First-principles data

Formula  Space group  System  Functional  V/N [Å3/atom]  experimental value
Ni4Na3O8  C2/m, monoclinic  -  r2SCAN+U  10.2  -
TcK2Cl6  P-3m1, trigonal  -  r2SCAN+rVV10  25.4  -
KSbB2O6  Cc, monoclinic  -  HSE  12.5  volume = 12.15 Å³/atom (293 K, diffraction)
VTiCa2O6  P2_1/c, monoclinic  -  r2SCAN+U  11.0  -
TmNi4In2  I4/mmm  -  r²SCAN  15.5  -
SrIBr  P3m1, trigonal  -  r2SCAN+rVV10  40.7  -
Rh2CaB  P6_222, hexagonal  -  r²SCAN  15.4  -
NiScB  Cmcm, orthorhombic  non-spin-polarized  r²SCAN  12.0  -
AlScCa2O5  Ima2, orthorhombic  -  GGA-PBE  13.0  -
H3OCl  R3m, rhombohedral  -  GGA-PBE  14.6  -
Br  Pm-3n, cubic  -  r2SCAN+D3  29.3  Br (Cmce): volume = 32.99 Å³/atom (170 K, diffraction)
TlCl  Fm-3m, cubic  -  r²SCAN  33.3  TlCl (Pm-3m): volume = 29.68 Å³/atom (diffraction)
Co3NbB2  P6_422, hexagonal  non-spin-polarized  GGA-PBE  9.8  -
VLi2IO7  P-1, triclinic  -  r2SCAN+U  10.7  -
VDyLi2O4  Cmmm, orthorhombic  -  r²SCAN  10.0  -
KMoF4  Cmcm  -  r²SCAN  16.9  -